{"compound": "EuSrAsI", "space_group": "R3m", "system": "+2.25% shear strain between [1-100] and [0001]", "method": "GGA-PBEsol", "largest spin moment on one atom [μB]": 6.600, "energy relative to the unstrained cell [meV/atom]": 1.283, "shear stress [GPa]": 0.567}
{"compound": "ordered Ge0.25Si0.75O2", "space_group": "No. 47", "system": "strained +0.75% in shear between [001] and [100]", "method": "SevenNet-l3i5 (machine-learned potential)", "energy relative to the unstrained cell [meV/atom]": 0.249, "shear stress [GPa]": 1.271}
{"compound": "ordered W0.5Mo0.5S3", "space_group": "No. 38", "system": "biaxial ε∥ = +4.5%, (001) plane", "method": "DFT-LDA", "density of states within about 0.2 eV of the Fermi level [states/eV per atom]": 0.303}
{"compound": "NaBiS2", "space_group": "No. 141", "method": "MACE-MPA-0 (machine-learned potential)", "volume [Å³/atom]": 24}
{"compound": "Si4CSn3", "space_group": "No. 6", "method": "TPSS", "computed band gap [eV]": 0.0}
{"compound": "Al4Br7", "space_group": "No. 166", "method": "r²SCAN", "formation energy [eV/atom]": -0.9}
{"compound": "MnAu2", "space_group": "No. 139", "system": "+2.4% (001) biaxial strain, out-of-plane dimension fixed", "measured": "unstrained MnAu2 (I4/mmm): ordered moment = 3.6 μB (powder, for Mn, 0 K, neutron diffraction)", "method": "vdW-DF-cx", "density of states within about 0.2 eV of the Fermi level [states/eV per atom]": 0.333, "mean Fermi velocity [10⁵ m/s]": 7.881, "spin polarisation near the Fermi level [%]": -8.04, "largest spin moment on one atom [μB]": 3.925, "energy relative to the unstrained cell [meV/atom]": 18.71, "mean in-plane stress, positive in tension [GPa]": 7.274}
{"compound": "ZrAl5C6", "space_group": "No. 12", "system": "strained +4.5% in shear between [010] and [001]", "method": "LAK", "density of states within about 0.4 eV of the Fermi level [states/eV per atom]": 0.490}